Simulation summary

Calculations on ordered W0.5Mo0.5VO5 (P-4) (uniaxial strain ε = -1% along [100]) with mBJ yield a maximum site-projected spin moment of 0.958 μ_B.
Calculations on AuIn3 (C2/m) (ε_biax = -2.25% in the (001) plane, all other strains zero) with DFT (PBEsol) yield a calculated bandgap of 0.00 eV.
With MACE-MPA-0+D3(BJ) (machine-learned potential), we obtain for ordered Bi2S1.5Te1.5 (P2/m) a formation energy per atom of -0.32 eV/atom.
Calculations on Ga3AlP2As2 (Cm) with DFT (PBE) yield a formation energy per atom of -0.42 eV/atom.
Calculations on TmTa4Mn8 (I4/mmm) with DFT (PBE) yield a lattice parameter a of 8.885 angstrom and a unit cell dimension c of 4.782 angstrom.
With DFT (PBE), we obtain for La2YAl3O9 (Cmmm) a lattice parameter a of 5.347 angstrom, a lattice parameter b of 16.03 angstrom, a unit cell dimension c of 3.778 angstrom, a density of 6.069 g cm⁻³, an average distance from each atom to its closest neighbor of 2.037 angstrom and a min. La–1NN distance of 2.648 angstrom.
With DFT (PBE), we obtain for wurtzite InAs (P63mc) a volume per atom of 29.6 Å³ per atom. Experimentally, InAs (F-43m) has a volume of 27.79 Å³/atom (diffraction).
With DFT-LDA, we obtain for Na2AgI3 (P-3m1) (+1.6% (0001) biaxial strain) a lowest zone-center optical phonon frequency (negative if imaginary) of 44.51 cm^-1.
With r2SCAN0, we obtain for NaLaTi2O6 (P4/mmm) a calculated Eg^dir of 4.742 eV.
Calculations on ScCu2 (I4/mmm) (ε_biax = +1.6% in the (001) plane, all other strains zero) with DFT (PBE) yield an average distance from each atom to its closest neighbor of 2.730 angstrom, a min. Sc–1NN distance of 2.750 angstrom and a maximum distance from Sc to its first-shell neighbors of 2.780 angstrom.
Calculations on ordered Ta0.5Nb0.5P (Cm) with DFT (PBEsol) yield a density of 8.963 g cm⁻³, an average distance from each atom to its closest neighbor of 2.521 angstrom, a lattice parameter a of 11.40 angstrom, a lattice parameter b of 6.639 angstrom, a unit cell dimension c of 8.702 angstrom and a lattice parameter β (conventional cell) of 130.9 °.
With DFT (PBEsol), we obtain for MnFe5 (P2/m) a magnetization M of 1.87 μB/atom.
Calculations on LiSbF4 (R-3m) with PW91 yield a calculated Eg^dir of 3.572 eV.
With PET-MAD-S 1.6+D3(BJ) (machine-learned potential), we obtain for ordered Al0.5Ga1.5O3 (Cm) (+0.75% (001) biaxial strain) a volume per atom of 10.2 Å³ per atom.
With DFT-LDA, we obtain for ordered Zr0.5Ti0.5Se2 (P2/m) (+1% (100) biaxial strain) a volume per atom of 22.2 Å³ per atom. Measurements on unstrained Zr0.5Ti0.5Se2 (P2/m) find a volume of 23.13 Å³/atom (diffraction).
Calculations on ordered Sn0.25Ge0.75S (Pm) with GW (G0W0@PBE) yield a calculated Eg^dir of 1.565 eV. As measured, Sn0.25Ge0.75S (Pnma) has a smallest direct gap of 1.43 eV (nanostructure, diffuse reflectance).
Calculations on wurtzite InN (-0.75% (0001) biaxial strain) with GFN1-xTB (tight binding) (remark: without LO-TO splitting) yield a top zone-centre optical mode of 436 cm^-1. As measured, InN (F-43m) has a highest zone-centre phonon of 457 cm⁻¹ (film, Raman scattering).
Calculations on rutile SnO2 (+2.4% (110) biaxial strain) with PET-MAD-S 1.6 (machine-learned potential) yield a volume per atom of 12.6 Å³ per atom. In experiments on unstrained SnO2 (P42/mnm), the volume is 11.97 Å³/atom (diffraction).
Calculations on ordered AlP0.75As0.25 (Amm2) with DFT (PBE) yield a volume per atom of 21.8 Å³ per atom.
Calculations on ZnMn2Te4 (Fd-3m) (-1.5% (111) biaxial strain) with DFT (PBE) yield a volume per atom of 26.6 Å³ per atom.
Calculations on BaSnO2 (P4/nmm) with DFT-LDA (remark: doubtful: it includes the strain energy of another functional's geometry) yield a formation energy per atom of -1.91 eV/atom.
With WC, we obtain for Co2Rh (I4/mcm) a DOS within ~0.2 eV of EF of 1.228 states/eV per atom, a DOS spin polarization near EF of -35.42 % and a maximum site-projected spin moment of 1.776 μ_B.
With DFT (PBEsol), we obtain for MgHfSi2O7 (C2) (-2.4% (010) biaxial strain) (remark: doubtful) a directionally averaged hole effective mass (harmonic mean) of 2.721 mₑ.
Calculations on lonsdaleite (C) (P63/mmc) with DFT (PBEsol) yield a lowest zone-center optical phonon frequency (negative if imaginary) of 521.9 cm^-1.